Computed values

InGaAlP3 (P3m1), -2.25% uniaxial strain along [1-100], other dimensions held | GGA-PBE (remark: without LO-TO splitting) | highest zone-center phonon frequency: 429 cm⁻¹
2H-WSe2 (P63/mmc) | optB86b-vdW (remark: without LO-TO splitting) | highest zone-center phonon frequency: 301 cm⁻¹ [experimental value: highest zone-centre phonon = 310 cm⁻¹ (resonant Raman scattering)]
monoclinic Zn$_4$Cd$_2$S$_3$Te$_3$ (Cm) | Stillinger-Weber (force field) (remark: without LO-TO splitting) | highest zone-center phonon frequency: 426 cm⁻¹
cubic trigermanium tetranitride (I$\bar{4}$3d) | GGA-PBEsol (remark: without LO-TO splitting) | highest zone-center phonon frequency: 834 cm⁻¹ [experimental value: Ge3N4 (Fd-3m): highest zone-centre phonon = 856 cm⁻¹ (powder, Raman spectroscopy)]
cubic GaCd$_3$N (Pm$\bar{3}$m) | GGA-PBE (remark: without LO-TO splitting) | highest zone-center phonon frequency: 332 cm⁻¹
trigonal Bi$_2$LaLi$_3$ (P$\bar{3}$m1) | r2SCAN+D3(BJ)-ATM (remark: without LO-TO splitting) | highest zone-center phonon frequency: 357 cm⁻¹
Ba3Ti2SnO9 (Cmm2) | rigid-ion Morse (force field) (remark: doubtful; without LO-TO splitting) | highest zone-center phonon frequency: 696 cm⁻¹
cubic Ag2O (Pn-3m), +1.5% uniaxial strain along [110], other dimensions held | PET-MAD-S 1.6 (machine-learned potential) (remark: without LO-TO splitting) | highest zone-center phonon frequency: 533 cm⁻¹ [experimental value: unstrained Ag2O (Pn-3m): highest zone-centre phonon = 540 cm⁻¹ (powder, 300 K, far-infrared absorption)]
rhombohedral VTi$_3$HfN$_5$ (R3m) | SevenNet-l3i5 (machine-learned potential) (remark: without LO-TO splitting) | highest zone-center phonon frequency: 604 cm⁻¹
calcite-type gallium orthoborate | GGA-PBE (remark: without LO-TO splitting) | highest zone-center phonon frequency: 1205 cm⁻¹
Ti2ZnSn (Pmmm), at 6 GPa | GGA-PBE (remark: without LO-TO splitting) | highest zone-center phonon frequency: 281 cm⁻¹
tetragonal zinc indium telluride (I$\bar{4}$), external pressure of 3 GPa | GGA-PBEsol (remark: without LO-TO splitting) | highest zone-center phonon frequency: 201 cm⁻¹ [experimental value: ZnIn2Te4 (I-4) at ambient pressure: highest zone-centre phonon = 171 cm⁻¹ (far-infrared reflectivity)]